Crystal; Space group; Case; Functional; Remark; Mean atomic volume [Å³/atom]; lab value
Al₃S₄; C2/m; -; DFT (r2SCAN); -; 17.6; -
hcp copper; P6₃/mmc; +1.5% biaxial strain in the (0001) plane; ADP (force field); -; 12.0; unstrained Cu (Fm-3m): volume 11.49 Å³/atom (180 K, diffraction)
Y3GaO6; Cmc21; +0.8% uniaxial strain along [100]; PET-MAD-S 1.6+D3(BJ) (machine-learned potential); -; 13.2; -
D0a TaNi₃; -; -1% uniaxial strain along [100]; EAM (force field); -; 11.9; unstrained TaNi3 (Pmmn): volume 12.34 Å³/atom (diffraction)
ordered MgSe₀.₅S₀.₅; P4̄m2; -; PBEsol+D3(BJ); -; 23.6; -
K₂In₂S₃Te; C2; -; hybrid DFT (HSE06); -; 32.5; -
aluminum niobate; P2₁2₁2; -0.5% biaxial strain in the (100) plane; DFT-PBEsol; -; 10.1; -
Ti2RuNiBi2; I-42d; -; DFT (r2SCAN); -; 19.3; -
FeNi₄Cd₃; P4/mmm; -; DFT (r2SCAN); -; 14.0; -
NbVRu₃Sn₂; R3m; -; DFT (r2SCAN); -; 16.9; -
Sc₂Sn₂O₇; C2/m; -; DFT (LDA); -; 14.1; -
Pd₃Au₂Ga₂; C2/m; -1% uniaxial strain along [001]; HSE12s; doubtful: the cells may differ in a second way, such as a distortion that only some of them made, so their differences needn't come from the stated change; 16.1; -
HfSnSe₄; P3̄m1; +1% biaxial strain in the (0001) plane; r²SCAN+rVV10; -; 26.2; -
Ag₂UF₆; P6̄2m; -; PBEsol+U; -; 13.8; -
InSe; Pnnm; -; rev-vdW-DF2; -; 26.4; -
Ti₄AgAl₅; P4/mmm; -; PET-MAD-S 1.6 (machine-learned potential); -; 16.1; -